Calculated properties

NiPPd [P-62m, No. 189] was studied in DFT-r2SCAN, where its lattice parameter a equals 5.979 angstrom and its c lattice constant equals 3.627 angstrom.
wurtzite Al0.67Sc0.33N with B on 16.7% of the cation sites ((0001) film at -1% biaxial strain, one quasi-random Al24Sc16B8N48 cell) was studied in DFT-PBEsol (remark: not checked against measurements), where its lattice parameter a equals 3.190 angstrom and its c-axis lattice constant equals 4.882 angstrom.
Within DFT-r2SCAN, Bi2CoHf6 [P-62m, No. 189] is found to have a lattice parameter a of 7.807 angstrom and a c lattice constant of 3.620 angstrom. As measured, it has a = 7.778, c = 3.626 Å (polycrystal, powder XRD).
wurtzite AlN with Gd on 33.3% of the cation sites ((0001) film at -2% biaxial strain, one quasi-random Al32Gd16N48 cell) was studied in DFT-r2SCAN (remark: not checked against measurements), where its lattice parameter a equals 3.289 angstrom and its c-axis lattice constant equals 5.350 angstrom.
Pca21-phase Hf0.5Zr0.5O2 doped with 6.25% La and 3.12% Ce (cation-site basis) and containing 1.56% compensating O vacancies (O-site basis) (no applied stress, one SQS realization with cell contents Zr15Hf14La2CeO63) was studied in r²SCAN+rVV10 (remark: not checked against measurements), where its lattice parameter a equals 5.284 angstrom, its cell length b equals 5.080 angstrom and its c-axis lattice constant equals 5.131 angstrom.
polar o-HfO2 co-doped with cation-site Ta (3.12%) and anion-site N (1.56%) (no applied stress, one SQS realization with cell contents Hf31TaO63N) was studied in DFT (LDA) (remark: not checked against measurements), where its lattice parameter a equals 5.180 angstrom, its cell length b equals 4.973 angstrom and its c-axis lattice constant equals 4.997 angstrom.
polar orthorhombic (Pca21) HfO2 with Gd on 6.25% of the cation sites and compensating vacancies on 1.56% of the O sites ((001) film at -3% biaxial strain, one quasi-random Hf30Gd2O63 cell) was studied in DFT-r2SCAN (remark: not checked against measurements), where its lattice parameter a equals 5.109 angstrom, its cell length b equals 4.898 angstrom and its c-axis lattice constant equals 5.196 angstrom.
layered hexagonal (held flat) AlN with Zn on 12.5% of the cation sites and Hf on 12.5% of the cation sites (stress-free, one quasi-random Al36Zn6Hf6N48 cell) was studied in DFT-PBEsol (remark: not checked against measurements), where its lattice parameter a equals 3.371 angstrom and its c-axis lattice constant equals 4.290 angstrom.
La-substituted wurtzite Al0.67Sc0.33N (16.7% cation-site substitution) ((0001) film, εxx = εyy = -3%, single SQS cell (Al24Sc16La8N48)) was studied in DFT (LDA) (remark: not checked against measurements), where its lattice parameter a equals 3.290 angstrom and its c-axis lattice constant equals 5.279 angstrom.
Within RPBE, CuAu3 [Pm-3m] is found to have a lattice parameter a of 4.087 angstrom. Experimentally, it has a = 3.985 Å (cP4).
AlN:Lu (16.7 cat%), layered hexagonal structure with the layers fixed flat (epitaxially strained to the (0001) plane of the wurtzite phase at -3% biaxial strain, single Al40Lu8N48 SQS) was studied in DFT-PBEsol (remark: not checked against measurements), where its lattice parameter a equals 3.118 angstrom and its c-axis lattice constant equals 4.805 angstrom.
wurtzite GaN with In on 16.7% of the cation sites ((0001) film at +1% biaxial strain, one quasi-random Ga40In8N48 cell) was studied in DFT (LDA) (remark: not checked against measurements), where its lattice parameter a equals 3.243 angstrom and its c-axis lattice constant equals 5.197 angstrom.
Within DFT-HSE06, Nd-doped polar orthorhombic Hf0.5Zr0.5O2 (Pca2₁) with Nd on 12.5% of cation sites and charge-compensating vacancies on 3.12% of O sites (no applied stress, one SQS realization with cell contents Hf14Zr14Nd4O62) (remark: not checked against measurements) is found to have a lattice parameter a of 5.297 angstrom, a cell length b of 5.106 angstrom and a c-axis lattice constant of 5.161 angstrom.
Within r²SCAN+rVV10, Ga0.75Sc0.25N:La (2.08 cat%), layered hexagonal structure with the layers fixed flat (no applied stress, one SQS realization with cell contents Ga35Sc12LaN48) (remark: not checked against measurements) is found to have a lattice parameter a of 3.436 angstrom and a c-axis lattice constant of 4.591 angstrom.
Fe-doped polar orthorhombic ZrO2 (Pca2₁) with Fe on 12.5% of cation sites and charge-compensating vacancies on 3.12% of O sites (no applied stress, one SQS realization with cell contents Zr28Fe4O62) was studied in DFT-PBEsol (remark: not checked against measurements), where its lattice parameter a equals 5.251 angstrom, its cell length b equals 5.035 angstrom and its c-axis lattice constant equals 5.069 angstrom.
perovskite CaTiO3 with 1 Y for Ti and 1 Ta for Ti in 8 formula units (lowest arrangement found, stress-free, space group P1, pseudocubic axes a ≤ b ≤ c) was studied in r²SCAN+rVV10 (remark: not checked against measurements), where its lattice parameter a equals 3.860 angstrom, its unit-cell dimension b equals 3.860 angstrom, its c lattice parameter equals 3.890 angstrom, its cell volume per formula unit equals 57.95 Å^3, its average M–X–M angle between connected octahedra equals 150.7 deg and its maximum angular distortion of the unit cell from 90° equals 1.4 deg.
InP [F-43m] (under a constant hydrostatic pressure of 8 GPa) was studied in DFT-r2SCAN, where its lattice parameter a equals 5.722 angstrom. In experiments on InP (cubic, F-43m) at ambient pressure, a = 5.87 Å (single crystal).
B4-type AlN with 16.7% of its cation sites occupied by La, columnar dopant ordering along the c axis (fully relaxed Al40La8N48 supercell) was studied in DFT-HSE06 (remark: not checked against measurements), where its lattice parameter a equals 3.245 angstrom and its c-axis lattice constant equals 5.180 angstrom.
Al0.75Sc0.25N:Y (16.7 cat%), layered hexagonal structure with the layers fixed flat (epitaxially strained to the (0001) plane of the wurtzite phase at +2% biaxial strain, single Al28Sc12Y8N48 SQS) was studied in r²SCAN+rVV10 (remark: not checked against measurements), where its lattice parameter a equals 3.419 angstrom and its c-axis lattice constant equals 4.553 angstrom.
Within r²SCAN+rVV10, rock salt Al0.75Sc0.25N with Ga on 16.7% of the cation sites (stress-free, one quasi-random Al28Sc12Ga8N48 cell) is found to have a lattice parameter a of 4.197 angstrom.
Lu-doped polar orthorhombic Hf0.5Zr0.5O2 (Pca2₁) with Lu on 12.5% of cation sites and charge-compensating vacancies on 3.12% of O sites (no applied stress, one SQS realization with cell contents Hf14Zr14Lu4O62) was studied in r²SCAN+rVV10 (remark: not checked against measurements), where its lattice parameter a equals 5.243 angstrom, its cell length b equals 5.067 angstrom and its c-axis lattice constant equals 5.112 angstrom.
TiO2 (rutile phase, 8-f.u. supercell, 1 Ti replaced with Ge) (stress-free, space group C2/m, the ideal rutile cell's axes a ≤ b) was studied in DFT-PBEsol (remark: not checked against measurements), where its lattice parameter a equals 4.576 angstrom, its unit-cell dimension b equals 4.576 angstrom, its c lattice parameter equals 2.936 angstrom, its cell volume per formula unit equals 30.74 Å^3 and its maximum angular distortion of the unit cell from 90° equals 0.3 deg.
Within r²SCAN+rVV10, sphalerite-type AlN with Mg and V occupying 4.17% and 2.08% of the cation sublattice, respectively (no applied stress, one SQS realization with cell contents Al45Mg2VN48) (remark: not checked against measurements) is found to have a lattice parameter a of 4.381 angstrom.
rocksalt-structured Al0.75Sc0.25N with substitutional La at a cation fraction of 4.17% (no applied stress, one SQS realization with cell contents Al34Sc12La2N48) was studied in r²SCAN+rVV10 (remark: not checked against measurements), where its lattice parameter a equals 4.248 angstrom.
Hf-doped wurtzite Al0.75Sc0.25N with Hf on 6.25% of cation sites and charge-compensating vacancies on 2.08% of cation sites ((0001) film, εxx = εyy = -1%, single SQS cell (Al32Sc12Hf3N48)) was studied in DFT-PBEsol (remark: not checked against measurements), where its lattice parameter a equals 3.249 angstrom and its c-axis lattice constant equals 4.965 angstrom.
Within DFT (LDA), cation-codoped polar orthorhombic Hf0.5Zr0.5O2 containing In (6.25% of cation sites) and Ta (6.25% of cation sites) (no applied stress, one SQS realization with cell contents Hf14Zr14In2Ta2O64) (remark: not checked against measurements) is found to have a lattice parameter a of 5.198 angstrom, a cell length b of 4.992 angstrom and a c-axis lattice constant of 5.015 angstrom.
defective WZ Ga0.75Sc0.25N ([V_cation] = 2.08% of cation sites, [V_N] = 2.08% of N sites, mutually compensating) (no applied stress, one SQS realization with cell contents Ga35Sc12N47) was studied in DFT-PBEsol, where its lattice parameter a equals 3.273 angstrom and its c-axis lattice constant equals 5.213 angstrom.
Within DFT-r2SCAN, alpha-NbPd3 is found to have a lattice parameter a of 3.901 angstrom and a c lattice constant of 8.026 angstrom. When NbPd3 (I4/mmm) is measured, a = 3.87, c = 7.96 Å (diffraction).
Within DFT-PBEsol, Pca21-phase Hf0.5Zr0.5O2 doped with 6.25% Y and 3.12% Ge (cation-site basis) and containing 1.56% compensating O vacancies (O-site basis) (no applied stress, one SQS realization with cell contents Zr15Hf14Y2GeO63) (remark: not checked against measurements) is found to have a lattice parameter a of 5.243 angstrom, a cell length b of 5.051 angstrom and a c-axis lattice constant of 5.080 angstrom.
perovskite BaTiO3 with 2 Ta for Ti and 1 Ba vacancy in 8 formula units (lowest arrangement found, stress-free, space group Cm, pseudocubic axes a ≤ b ≤ c) was studied in DFT (LDA) (remark: not checked against measurements), where its lattice parameter a equals 3.950 angstrom, its unit-cell dimension b equals 3.950 angstrom, its c lattice parameter equals 3.971 angstrom, its cell volume per formula unit equals 61.94 Å^3, its average M–X–M angle between connected octahedra equals 174.3 deg and its maximum angular distortion of the unit cell from 90° equals 0.2 deg.
Within DFT-PBEsol, Au2Ba [P6/mmm, No. 191] is found to have a lattice parameter a of 4.783 angstrom and a c lattice constant of 4.110 angstrom. Experiment gives it a = 4.804, c = 4.119 Å (diffraction).
wurtzite Al0.75Sc0.25N in which Be replaces 6.25% of the cations and 2.08% of the N sites are left vacant for charge compensation (no applied stress, one SQS realization with cell contents Al33Sc12Be3N47) was studied in DFT (LDA) (remark: not checked against measurements), where its lattice parameter a equals 3.194 angstrom and its c-axis lattice constant equals 4.947 angstrom.